Calculated properties

YGaN2 in P2/m | DFT (r2SCAN) | ρ: 6.357 g/cm^3 | mean nearest-neighbor separation: 2.201 Å | unit-cell parameter a: 5.629 Å | unit-cell parameter b: 3.251 Å | unit cell dimension c: 7.995 Å | lattice parameter β (conventional cell): 91.71 °
GaAl2PBi2 in P3m1, trigonal | DFT (r2SCAN) | ρ: 5.642 g/cm^3 | mean nearest-neighbor separation: 2.557 Å | unit-cell parameter a: 4.295 Å | unit cell dimension c: 10.55 Å | mean Bi-site bond distance (CN = 4): 2.698 Å
Rb2V2Br3Cl3 in Pm, monoclinic | DFT (r2SCAN) (remark: not the ground state; doubtful: two programs disagree under PBEsol) | ρ: 3.559 g/cm^3 | mean nearest-neighbor separation: 2.753 Å | unit-cell parameter a: 7.237 Å | unit-cell parameter b: 6.304 Å | unit cell dimension c: 7.262 Å | avg. distance from Br to its 2 NNs: 2.648 Å
Lu2Ru3Pt in R-3m, rhombohedral | DFT (PBEsol) | ρ: 13.87 g/cm^3 | mean nearest-neighbor separation: 2.742 Å | unit-cell parameter a: 5.148 Å | unit cell dimension c: 13.27 Å | mean Lu-site bond distance (CN = 16): 3.107 Å
SrBaNI in P6_3mc, hexagonal | DFT (r2SCAN) | ρ: 5.162 g/cm^3 | mean nearest-neighbor separation: 2.910 Å | unit-cell parameter a: 4.101 Å | unit cell dimension c: 16.16 Å | mean Ba-site bond distance (CN = 3): 2.768 Å
LuHBr in R-3m, rhombohedral | r2SCAN+D3(BJ) | ρ: 7.619 g/cm^3 | mean nearest-neighbor separation: 2.343 Å | unit-cell parameter a: 3.687 Å | unit cell dimension c: 28.43 Å | mean Br-site bond distance (CN = 6): 2.972 Å
ordered Mg0.75Zn1.25Ge in P-43m, cubic | DFT (r2SCAN) | ρ: 5.069 g/cm^3 | mean nearest-neighbor separation: 2.619 Å | unit-cell parameter a: 6.092 Å | avg. distance from Mg to its 4 NNs: 2.658 Å | avg. distance from Zn to its 4 NNs: 2.627 Å
GaAl2As3 in C2221 | DFT (r2SCAN) | ρ: 4.223 g/cm^3 | mean nearest-neighbor separation: 2.456 Å | unit-cell parameter a: 5.672 Å | unit-cell parameter b: 17.02 Å | unit cell dimension c: 5.676 Å | mean As-site bond distance (CN = 4): 2.457 Å
MgCdMo2N4 in P-3m1, trigonal | DFT (r2SCAN) | ρ: 7.518 g/cm^3 | mean nearest-neighbor separation: 2.167 Å | unit-cell parameter a: 2.934 Å | unit cell dimension c: 11.40 Å | mean Cd-site bond distance (CN = 6): 2.428 Å
Ba4Y3LuO10 in Cm, monoclinic | hybrid DFT (HSE06) | ρ: 5.792 g/cm^3 | mean nearest-neighbor separation: 2.263 Å | unit-cell parameter a: 8.920 Å | unit-cell parameter b: 16.59 Å | unit cell dimension c: 6.212 Å | lattice parameter β (conventional cell): 134.1 °
SrMoSe4 in I4_1/a, tetragonal | DFT (r2SCAN) | ρ: 4.604 g/cm^3 | mean nearest-neighbor separation: 2.467 Å | unit-cell parameter a: 6.611 Å | unit cell dimension c: 16.49 Å | mean first-shell distance at the Se site: 2.319 Å
Nb6W in C2/m, monoclinic | DFT (r2SCAN) | ρ: 9.960 g/cm^3 | mean nearest-neighbor separation: 2.807 Å | unit-cell parameter a: 10.40 Å | unit-cell parameter b: 3.269 Å | unit cell dimension c: 7.348 Å | lattice parameter β (conventional cell): 98.18 °
Cu2CdSiTe3S in Cm | hybrid DFT (HSE06) | ρ: 5.484 g/cm^3 | mean nearest-neighbor separation: 2.401 Å | unit-cell parameter a: 8.435 Å | unit-cell parameter b: 8.523 Å | unit cell dimension c: 7.053 Å | lattice parameter β (conventional cell): 125.4 °
Mg4TeO3 in P6_3mc, hexagonal | DFT (r2SCAN) | ρ: 3.545 g/cm^3 | mean nearest-neighbor separation: 2.098 Å | unit-cell parameter a: 7.253 Å | unit cell dimension c: 5.610 Å | avg. distance from Te to its 4 NNs: 2.650 Å | avg. distance from O to its 4 NNs: 2.065 Å
CoCu5Al6 in C2/m, monoclinic | DFT (PBEsol) | ρ: 5.942 g/cm^3 | mean nearest-neighbor separation: 2.508 Å | unit-cell parameter a: 8.268 Å | unit-cell parameter b: 5.875 Å | unit cell dimension c: 6.497 Å | lattice parameter β (conventional cell): 107.5 °
Mn5Si in R32, rhombohedral | DFT (PBEsol) | ρ: 7.967 g/cm^3 | mean nearest-neighbor separation: 2.436 Å | unit-cell parameter a: 4.232 Å | unit cell dimension c: 12.21 Å | mean first-shell distance at the Mn site: 2.454 Å
iron trigallide in P4_2/mnm, tetragonal | DFT (r2SCAN) | ρ: 7.085 g/cm^3 | mean nearest-neighbor separation: 2.353 Å | unit-cell parameter a: 6.185 Å | unit cell dimension c: 6.494 Å | mean Fe-site bond distance (CN = 9): 2.447 Å; vs measured: a = 6.263, c = 6.555 Å (diffraction)
Ta3MoRu4Au4 in Imm2 | DFT (r2SCAN) | ρ: 15.65 g/cm^3 | mean nearest-neighbor separation: 2.673 Å | unit-cell parameter a: 4.673 Å | unit-cell parameter b: 9.352 Å | unit cell dimension c: 8.888 Å | avg. distance from Ta to its 14 NNs: 2.941 Å
ordered Cd0.5Hg0.5Se in P3m1, trigonal, 3/3 SL | DFT (r2SCAN) | ρ: 6.689 g/cm^3 | mean nearest-neighbor separation: 2.665 Å | unit-cell parameter a: 4.356 Å | unit cell dimension c: 21.34 Å | avg. distance from Cd to its 4 NNs: 2.660 Å | avg. distance from Hg to its 4 NNs: 2.675 Å
ScZnAlO4 in Imma, orthorhombic | DFT (r2SCAN) | ρ: 4.491 g/cm^3 | mean nearest-neighbor separation: 1.956 Å | unit-cell parameter a: 5.839 Å | unit-cell parameter b: 6.059 Å | unit cell dimension c: 8.416 Å | mean Al-site bond distance (CN = 6): 1.944 Å
delafossite palladium cobaltate | DFT (r2SCAN) | ρ: 8.009 g/cm^3 | mean nearest-neighbor separation: 1.919 Å | unit-cell parameter a: 2.825 Å | unit cell dimension c: 17.75 Å | mean Co-site bond distance (CN = 6): 1.892 Å; vs measured: a = 2.83, c = 17.73 Å (3R delafossite, 300 K)
titanium(IV) nitride in Pnma, orthorhombic | DFT (r2SCAN) | ρ: 4.752 g/cm^3 | mean nearest-neighbor separation: 1.977 Å | unit-cell parameter a: 9.332 Å | unit-cell parameter b: 2.999 Å | unit cell dimension c: 9.971 Å | mean first-shell distance at the Ti site: 2.109 Å
BaEu3Zn2 in P4mm | DFT (PBEsol) | ρ: 6.409 g/cm^3 | mean nearest-neighbor separation: 3.187 Å | unit-cell parameter a: 3.788 Å | unit cell dimension c: 13.07 Å | mean first-shell distance at the Eu site: 3.466 Å
Na2TiO3 in Imm2, orthorhombic | DFT (r2SCAN) | ρ: 3.383 g/cm^3 | mean nearest-neighbor separation: 2.008 Å | unit-cell parameter a: 2.946 Å | unit-cell parameter b: 9.684 Å | unit cell dimension c: 4.881 Å | mean Na-site bond distance (CN = 6): 2.380 Å; vs measured: Na2TiO3 (phase not stated): density = 3.19 g/cm³
TaTi3Si4 in Pmm2 | DFT (r2SCAN) | ρ: 6.027 g/cm^3 | mean nearest-neighbor separation: 2.659 Å | unit-cell parameter a: 2.891 Å | unit-cell parameter b: 8.352 Å | unit cell dimension c: 4.985 Å | mean Ta-site bond distance (CN = 12): 2.789 Å
Mg3SOSe in Cc, monoclinic | hybrid DFT (HSE06) | ρ: 2.865 g/cm^3 | mean nearest-neighbor separation: 2.166 Å | unit-cell parameter a: 6.461 Å | unit-cell parameter b: 11.67 Å | unit cell dimension c: 6.458 Å | lattice parameter β (conventional cell): 107.8 °
WPt3S8 in P-3m1, trigonal | r2SCAN+rVV10 | ρ: 7.489 g/cm^3 | mean nearest-neighbor separation: 2.395 Å | unit-cell parameter a: 3.478 Å | unit cell dimension c: 21.70 Å | mean W-site bond distance (CN = 6): 2.457 Å
Ag2TlGaSSe3 in P1, triclinic | DFT (r2SCAN) | ρ: 6.046 g/cm^3 | mean nearest-neighbor separation: 2.437 Å | unit-cell parameter a: 5.974 Å | unit-cell parameter b: 6.069 Å | unit cell dimension c: 7.130 Å | mean Tl-site bond distance (CN = 4): 2.660 Å
RbLiCd3O4 in Cm, monoclinic | hybrid DFT (HSE06) | ρ: 5.839 g/cm^3 | mean nearest-neighbor separation: 2.180 Å | unit-cell parameter a: 12.01 Å | unit-cell parameter b: 3.681 Å | unit cell dimension c: 8.708 Å | lattice parameter β (conventional cell): 133.2 °
Ag3Co3SeS5 in Cm, monoclinic | DFT (r2SCAN) | ρ: 5.808 g/cm^3 | mean nearest-neighbor separation: 2.287 Å | unit-cell parameter a: 5.852 Å | unit-cell parameter b: 10.13 Å | unit cell dimension c: 7.397 Å | lattice parameter β (conventional cell): 105.3 °
hafnium disulfide in Fd-3m, cubic | DFT (r2SCAN) | ρ: 5.850 g/cm^3 | mean nearest-neighbor separation: 2.543 Å | unit-cell parameter a: 10.33 Å | mean Hf-site bond distance (CN = 6): 2.543 Å; vs measured: HfS2 (P-3m1): density = 6.03 g/cm³
defect stannite zinc gallium selenide | DFT (r2SCAN) | ρ: 5.138 g/cm^3 | mean nearest-neighbor separation: 2.433 Å | unit-cell parameter a: 5.463 Å | unit cell dimension c: 11.28 Å | avg. distance from Ga to its 4 NNs: 2.429 Å; vs measured: ZnGa2Se4 (defect chalcopyrite or defect stannite): density = 5.13 g/cm³ (298 K)